DFT results

According to DFT-PBEsol, Cd4Se3S [Cm] has a calculated density of 5.452 g/cm3, a mean nearest-neighbour distance of 2.584 Å, a unit-cell parameter a of 15.74 Å, a lattice constant b of 4.264 Å, a cell parameter along the c axis of 7.381 Å and a β angle of the conventional unit cell of 117.9 deg.
At the PET-OMat-S (machine-learned potential) level, cubic Laves phase HfZn₂ (ε_biax = -0.8% in the (001) plane) shows a total energy per atom referenced to zero strain of 1.432 meV/atom and a ⟨σ_∥⟩ (tension positive) of -1.754 GPa.
According to DFT-r2SCAN, Ti₂PtAl [P4/mmm, no. 123] has a cell volume per atom of 15.8 Å^3/atom.
According to DFT-PBEsol, white tin (elemental tin) (ε_biax = +1% in the (001) plane) has a room-temperature resistivity of 10.0 uOhm cm. Experiment gives unstrained Sn (body-centred tetragonal, I41/amd) a resistivity of 11.4 μΩ cm.
At the DFT-PBEsol level, RbSe₂ [I4/mmm, no. 139] shows an ab-plane ρ × λ of 35.76 10⁻¹⁶ Ω m² and a ρ × λ parallel to the c axis of 10.61 10⁻¹⁶ Ω m².
According to WC, B2 TiRu has a cell volume per atom of 14.2 Å^3/atom. In the lab, it shows a volume of 14.42 Å³/atom (diffraction).
According to DFT-r2SCAN, L12 zirconium trialuminide has a cell volume per atom of 17.0 Å^3/atom. In experiments on ZrAl3 (I4/mmm), the volume is 17.34 Å³/atom (diffraction).
At the HSE06@PBE level, half-Heusler lithium zinc arsenide (ε_biax = -3% in the (001) plane) shows a theoretical energy band gap of 1.40 eV. In experiments on unstrained LiZnAs (F-43m), the band gap is 1.5 eV (direct).
According to DFT-PBE, CsRb₂I₃ [P-3m1, no. 164] has a hole effective mass m_h* harmonically averaged over directions of 1.010 m0 and a mixing enthalpy with respect to Pm-3m CsI and Pm-3m RbI of 4.084 meV/atom.
At the DFT-PBEsol level, AlB2-type vanadium diboride [P6/mmm, no. 191] shows a unit-cell parameter a of 2.983 Å, a cell parameter along the c axis of 2.988 Å, a calculated density of 5.233 g/cm3, a mean nearest-neighbour distance of 1.908 Å and a mean V–neighbor distance (12 nearest neighbors) of 2.280 Å. Measurements on it find a = 3, c = 3.06 Å (C32) and a density of 5.1 g/cm³ (hexagonal, theoretical density).
According to DFT-r2SCAN, B2 PdCu [Pm-3m, no. 221] (remark: doubtful) has a DOS near E_F (about ±0.2 eV) of 0.576 states/eV per atom.
According to DFT (LDA), Rb₃LiI₄ [Pm-3m, no. 221] has a conduction-band effective mass of 0.37 m0.
At the DFT-PBEsol level, A15 V₃Ir shows a polycrystalline shear modulus in the Voigt-Reuss-Hill approximation of 132.0 GPa, an isotropic Young's modulus in the Voigt–Reuss–Hill (VRH) scheme of 338.8 GPa, a C11 of 486.5 GPa, a C12 of 148.1 GPa, a C44 of 111.7 GPa and a Poisson's ratio from the Hill-averaged bulk and shear moduli of 0.284.
At the PET-MAD-S 1.6 (machine-learned potential) level, HgZnP [F-43m, no. 216] shows an enthalpy of formation of 0.31 eV/atom.
At the PET-OMAD-S (machine-learned potential) level, delafossite copper aluminum dioxide [R-3m, no. 166] shows a polycrystalline shear modulus in the Voigt-Reuss-Hill approximation of 76.63 GPa, an isotropic Young's modulus in the Voigt–Reuss–Hill (VRH) scheme of 201.3 GPa, a C11 of 293.4 GPa, a C12 of 80.34 GPa, a C13 of 93.31 GPa and a C33 of 570.8 GPa.
At the MACE-MPA-0 (machine-learned potential) level, Au2InSn [P-6m2] (remark: without LO-TO splitting) shows an ω_max(Γ) of 145 cm-1.
At the DFT-PBEsol level, lithium selenoindate [R-3m, no. 166] (remark: without LO-TO splitting) shows an ω_max(Γ) of 270 cm-1.
According to BLYP, TaNbCN [P3m1, no. 156] has an enthalpy of formation of -0.60 eV/atom.
According to DFT-PBEsol, 4H-metallic silver (input structure in space group P63/mmc) has a DOS near E_F (about ±0.2 eV) of 0.270 states/eV per atom, a Drude plasma energy ħω_p averaged over directions of 8.988 eV, an in-plane Drude plasma frequency of 8.992 eV, an ω_p ∥ c of 8.979 eV, a (ρλ)_avg over directions of 8.486 10⁻¹⁶ Ω m² and an ab-plane ρ × λ of 8.315 10⁻¹⁶ Ω m². In experiments on Ag (Fm-3m), the plasma energy is 9.17 eV (Drude fit to measured dielectric function), the plasma energy is 9.1 eV (300 K, infrared Drude fit) and the plasma energy is 9.2 eV (optical constants).
At the DFT-PBEsol level, antiperovskite Ti₃AlC shows a DOS near E_F (about ±0.2 eV) of 0.578 states/eV per atom, a Drude plasma energy ħω_p averaged over directions of 3.107 eV and a (ρλ)_avg over directions of 15.98 10⁻¹⁶ Ω m².
At the TPSS level, delafossite AgInO2 [R-3m] (remark: doubtful: the gap is so narrow that the bands may be inverted) shows a hole effective mass m_h* harmonically averaged over directions of 1.452 m0.
At the DFT-PBEsol level, niobium(III) nitride [P6₃mc, no. 186] shows a lowest ω_opt(Γ) (< 0 if imaginary) of 97.66 cm-1.
According to DFT-PBE, KYS₂ [R-3m, no. 166] (at the lattice parameters of KBiS₂) has a theoretical energy band gap of 2.52 eV. As measured, KYS2 (R-3m) has a band gap of 4.01 eV (doped, band edge in photoluminescence excitation).
According to DFT-r2SCAN, MoTiN₂ [R3m, no. 160] has an enthalpy of formation of -0.90 eV/atom.
At the AM05 level, Ti2RuC [P63/mmc] shows a DOS near E_F (about ±0.2 eV) of 0.685 states/eV per atom.
At the PBE+D3 level, MgZnTe₂ [P-4m2, no. 115] (ε_biax = +1% in the (001) plane) shows a theoretical energy band gap of 1.44 eV.
At the DFT (LDA) level, sodium yttrium sulfide [R-3m, no. 166] (remark: without LO-TO splitting) shows an ω_max(Γ) of 278 cm-1. Experimentally, it has a highest zone-centre phonon of 279 cm⁻¹ (powder, Raman).
According to AM05, LaAl₂Ge₂ [P-3m1, no. 164] (uniaxial strain ∥ [0001]: +1%) has a DOS near E_F (about ±0.2 eV) of 0.364 states/eV per atom, a total energy per atom referenced to zero strain of 0.675 meV/atom and a σ (uniaxial, tension positive) of 0.800 GPa.
At the DFT-PBEsol level, Ru₂Al₃ [I4/mmm, no. 139] (at the lattice parameters of W₂Al₃) shows a ρ × λ parallel to the c axis of 49.83 10⁻¹⁶ Ω m².
At the DFT-PBEsol level, cubic titanium(IV) carbide shows a unit-cell parameter a of 4.293 Å, a calculated density of 5.026 g/cm3 and a mean nearest-neighbour distance of 2.147 Å. Measurements on it find a = 4.327 Å (NaCl type, 298 K) and a density of 4.938 g/cm³ (NaCl type, theoretical (from lattice)).
According to DFT-PBEsol, ScAlN₂ [R3m, no. 160] has a unit-cell parameter a of 3.249 Å, a cell parameter along the c axis of 16.18 Å, a calculated density of 3.366 g/cm3, a mean nearest-neighbour distance of 1.948 Å, a distance from aluminum to the closest atom in its first coordination shell of 1.896 Å and a longest Al bond length in the first coordination shell of 1.968 Å.
According to DFT-r2SCAN, CaCuSe₂ [P4/mmm, no. 123] (remark: without LO-TO splitting) has an ω_max(Γ) of 236 cm-1.